Simulation summary

| Formula | Space group | Theory | Result | experiment |
|---|---|---|---|---|
| rhombohedral HfTi4S8 | R-3m, rhombohedral | DFT (r2SCAN) | ⟨V_Bader⟩(Hf) 12.3 Å3; ⟨V_Bader⟩(Ti) 9.2 Å3; ⟨V_Bader⟩(S) 24.3 Å3 | - |
| orthorhombic Fe2Pd3Pt2 | Cmmm, orthorhombic | DFT (r2SCAN) | Fe–Pt nearest-neighbor distance 2.63 Å; Fe–Pd nearest-neighbor distance 2.64 Å; first-neighbor distance r(Pd–Pd) 2.73 Å | - |
| hexagonal LaZn3P3 | P63/m, hexagonal | DFT (r2SCAN) | unsigned quadrupole coupling constant (QCC) of Zn 34.8 MHz; maximum zinc nuclear quadrupole resonance (NQR) frequency 10.4 MHz; phosphorus electric field gradient (V_zz) -2.63 ×10²¹ V/m²; asymmetry parameter of the electric field gradient at P 0.83 | - |
| monoclinic TiMoAs4 | Cm, monoclinic | DFT (r2SCAN) | mean Bader effective charge Q_B of Ti 1.44 e; mean Bader effective charge Q_B of Mo 0.79 e; mean Bader effective charge Q_B of As -0.56 e | - |
| orthorhombic NaInP2S6 | Fdd2, orthorhombic | r2SCAN+rVV10 | ΔH_f -0.6 eV/atom | - |
| monoclinic Tm2Mo3Si4 | P21/c, monoclinic | DFT (r2SCAN) | ⟨V_Bader⟩(Tm) 14.2 Å3; ⟨V_Bader⟩(Mo) 16.5 Å3; ⟨V_Bader⟩(Si) 17.3 Å3 | - |
| FeBe12 | I4/mmm | DFT (r2SCAN) | bare plasma frequency ω_pl 2.42 eV; RMS Fermi velocity 3.06 ×10⁵ m/s; resistivity–mean free path product (ρλ) 28.3 ×10⁻¹⁶ Ω m²; minimum unscreened plasma frequency 2.17 eV; largest principal plasma frequency 2.87 eV; resistivity–mean free path product along the best axis 21.0 ×10⁻¹⁶ Ω m² | - |
| tetragonal ordered SnSb0.8As0.2 | I4/mmm, tetragonal | r2SCAN+rVV10 | single-crystal elastic constant C11 106 GPa; single-crystal elastic constant C12 59.4 GPa; single-crystal elastic constant C13 21.7 GPa; single-crystal elastic constant C33 147 GPa; single-crystal elastic constant C44 22.3 GPa; single-crystal elastic constant C66 61.5 GPa | - |
| tetragonal CH3CeO7S | P43, tetragonal | r2SCAN+U | single-crystal elastic constant C11 76.8 GPa; single-crystal elastic constant C12 3.0 GPa; single-crystal elastic constant C13 20.1 GPa; single-crystal elastic constant C33 78.3 GPa; single-crystal elastic constant C44 24.6 GPa; single-crystal elastic constant C66 11.5 GPa | - |
| cubic BaSnO3 | Pm-3m, cubic | DFT (r2SCAN) | linear pressure coefficient of E_g 82.2 meV/GPa; theoretical band gap volume deformation potential -13.0 eV; theoretical direct band gap deformation potential ∂E_g,dir/∂ln V -12.7 eV; bulk modulus under hydrostatic loading 158 GPa | bulk modulus 178 GPa (cubic perovskite, powder, high-pressure x-ray diffraction) |
| monoclinic Li4CuWO6 | C2, monoclinic | r2SCAN+U | magnitude of m_s(Cu) with SOC 0.70 μ_B; total spin magnetic moment with spin-orbit coupling 1.00 μB per formula unit | - |
| rhombohedral Li2PbMnBr6 | R3, rhombohedral | hybrid DFT (HSE06) | theoretical direct band gap 4.38 eV; theoretical energy gap including spin-orbit interaction 3.58 eV | - |
| Mg4Pt2AgAu | R-3m | DFT (r2SCAN) | electronic DOS at the Fermi energy 0.30 per eV per atom | - |
| tetragonal RbCrF3 perovskite | - | r2SCAN+U | Cr–F nearest-neighbor distance 1.97 Å; Rb–F nearest-neighbor distance 2.98 Å | - |
| cubic MoMnCo2 | Fm-3m, cubic | DFT (r2SCAN) | absorptive part of the interband relative permittivity at 3 eV 26; absorptive part of the interband relative permittivity at 5 eV 8.2 | - |
| tetragonal BaRhZnIn2 | P4/mmm, tetragonal | DFT (r2SCAN) | worst-axis resistivity scaling figure of merit ρ_0 × λ 21.1 ×10⁻¹⁶ Ω m²; spin polarisation of the current 12 % | - |